Computed values

Calculations on WMnO₄ (Cmmm, No. 65) with MGGAC yield a density of states within about 0.4 eV of the Fermi energy of 0.331 states/eV per atom and a maximum local spin moment of 4.015 Bohr magnetons. Experimentally, WMnO4 (wolframite, monoclinic P2/c) has an ordered moment of 4.5 μB (for Mn, 9 K, neutron diffraction).

Calculations on ZrVP (P6̄2m, No. 189) (keeping the ZrMoP lattice) with DFT (PBEsol) yield a mean distance to the closest neighbouring atom of 2.560 angstrom and an average nearest-neighbor distance at the 12-coordinate V site of 2.816 angstrom.

With DFT (r2SCAN), we obtain for CaTa₂O₆ (calcium metatantalate) (P3̄1m, No. 162) a theoretical minimum direct band gap of 4.715 eV.

Calculations on FeAs₂ (iron diarsenide) (Pnnm, No. 58) (at 8 GPa) with DFT (r2SCAN) yield an average volume per atom of 14.3 Å3/atom. Experiment gives FeAs2 (Pnnm) at ambient pressure a volume of 15.24 Å³/atom (diffraction).

Calculations on ScHfCu4 (P4/mmm) with DFT (PBEsol) (remark: without LO-TO splitting) yield a maximum zone-center phonon frequency (no LO-TO splitting) of 262 cm-1.

With PET-OMat-S (machine-learned potential), we obtain for wurtzite gallium nitride (P6₃mc, No. 186) an average volume per atom of 11.8 Å3/atom. As measured, GaN (P63mc) has a volume of 11.52 Å³/atom (diffraction).

Calculations on Ba₂AlNbO₆ (barium aluminum niobate) (Fm3̄m, No. 225) (under uniaxial strain of -2.4% in the [111] direction) with DFT (r2SCAN) yield a softest optical mode frequency at q = 0 (negative if unstable) of 138.6 cm-1, a relative permittivity εr (electronic contribution, averaged over directions) of 4.542, a long-wavelength refractive index n∞ averaged over polarisation directions of 2.131 and a linear birefringence (e-ray index minus o-ray index) of -0.010.

With B3PW91, we obtain for Na₂BaO₂ (P3̄m1, No. 164) a theoretical minimum direct band gap of 4.729 eV.

With DFT (PBEsol), we obtain for Y₃Ru₂Ni (P4/mmm, No. 123) (ε_biax = +2% in the (110) plane) a density of states within about 0.2 eV of the Fermi energy of 0.453 states/eV per atom, a strain-induced change in total energy of 7.797 meV per atom and a direction-averaged in-plane stress σip (positive for tension) of 3.176 GPa.

Calculations on Na₂In₂TeSe₃ (C2, No. 5) with DFT (r2SCAN) yield an E_form of -0.94 eV atom⁻¹.

Calculations on K₂MgSnS₄ (I4̄2m, No. 121) with DFT (r2SCAN) yield a static εr of 7.7.

With hybrid DFT (HSE06), we obtain for Rb₂InBiI₆ (R3, No. 146) (at 1 GPa) an average volume per atom of 45.7 Å3/atom.

With GFN1-xTB (tight binding), we obtain for InGaN₂ (P3m1, No. 156) (remark: without LO-TO splitting) a maximum zone-center phonon frequency (no LO-TO splitting) of 466 cm-1.

With hybrid DFT (HSE06), we obtain for AgZr₃ (I4/mmm, No. 139) (keeping the MgZr₃ lattice) a theoretical energy band gap of 0.00 eV.

With AM05, we obtain for AuCoPd₂As₂ (P4̄m2, No. 115) a density of states within about 0.2 eV of the Fermi energy of 0.646 states/eV per atom, a spin polarisation in the vicinity of the Fermi level of 2.69 % and a maximum local spin moment of 1.231 Bohr magnetons.

Calculations on K₃Cu₃P₂ (R3̄m, No. 166) with DFT (PBEsol) (remark: without LO-TO splitting) yield a maximum zone-center phonon frequency (no LO-TO splitting) of 375 cm-1.